Calculated properties

KNiRhF6 (space group #216) | r2SCAN+U | largest local moment 1.75 Bohr magnetons | saturation magnetization 0.00 T | energy gain of the FM state over the most stable alternative spin configuration -7.1 meV per magnetic atom
RbTl3InF7 (space group #1) | DD-r2SCANH with spin-orbit coupling | calculated electronic band gap 6.46 eV
Cs2MgRu(CN)6 (space group #225) | r2SCAN+rVV10 | volume per atom 18.6 Å³ per atom
Ag2La2Ti3O10 (space group I4/mmm) | HSE | calculated electronic band gap 3.36 eV
K2TiS3 (space group #63) | HSE | calculated smallest valence-to-conduction band separation at the same k-point 2.05 eV
CsK3Br4 (space group P-6m2) | r²SCAN | calculated smallest valence-to-conduction band separation at the same k-point 4.67 eV
rutile FeO2 | r²SCAN | volume per atom 9.8 Å³ per atom; vs measured: FeO2 (P1): volume 14.21 Å³/atom (diffraction)
Li2Ni3RuO8(20-1) surface (space group #12) | learned potential, on a structure that it relaxed and DFT didn't | MLIP adsorption energy E_ads of H at the MLIP-relaxed geometry -1.89 eV | MLIP adsorption energy E_ads of O at the MLIP-relaxed geometry 2.77 eV | OH adsorption energy from relaxation with a machine-learned potential 0.40 eV | OOH adsorption energy from relaxation with a machine-learned potential 3.74 eV
Sc8ZrTe (space group #36) | GGA-PBEsol | density ρ 4.15 g/cm^3 | electronic DOS g(EF) 1.34 per eV per atom
Ti3ZnGa2Al4 (space group #65) | r²SCAN | volume per atom 15.2 Å³ per atom
Hf3TeSe2S3 (space group #8), start: r²SCAN | G₀W₀@r2SCAN | minimum direct band gap Eg (G0W0 on r2SCAN) 2.15 eV | r2SCAN-based G0W0 direct–fundamental gap difference 0.54 eV
CdPtSn2O6 (space group #65) | HSE | formation energy -1.31 eV atom⁻¹